Computed values

PET-OMAD-S (machine-learned potential) predicts that Cu2SrZn3 [P6/mmm] has a G_Hill of 35.09 GPa, a VRH Young's modulus of 91.07 GPa, an elastic stiffness constant C11 of 106.3 GPa, an elastic stiffness constant C12 of 45.37 GPa, an elastic stiffness constant C13 of 61.28 GPa and an elastic stiffness constant C33 of 139.9 GPa.
PBEsol predicts that the (110) surface of Co2GaAl [P4/mmm] (6.0 Å film) has an avg. NN distance r_NN of 2.413 Å, a distance between the top and bottom atomic planes of the slab of 4.366 Å and a shortest nearest-neighbor distance of 2.367 Å.
Experiment gives AlF3 (Cmcm) a = 6.931, b = 12.002, c = 7.134 Å (diffraction, on the paper's own axes). PBE gives beta-AlF3 a unit-cell parameter a of 7.058 Å, a b lattice parameter of 12.22 Å and a c-axis lattice parameter of 7.292 Å.
PBEsol predicts that Cu3Ni2 (10-11) [R-3m] (t_film = 8.6 Å) has an avg. NN distance r_NN of 2.418 Å, a distance between the top and bottom atomic planes of the slab of 7.697 Å and a shortest nearest-neighbor distance of 2.354 Å.
r²SCAN gives a freestanding sheet of BrCl3Cr4O4 a net spin moment of 1.00 μB/atom.
PBE predicts that C2HfNb [R-3m] has an average volume per atom of 11.8 Å³ per atom.
PBEsol predicts that ordered WGe0.5Si0.5 [P-6m2] has an average volume per atom of 15.1 Å³ per atom.
LDA predicts that rutile IrO2 (100) (t_film = 11.4 Å) has an electronic DOS in a window of about ±0.2 eV centered on the Fermi energy of 0.826 states/eV per atom.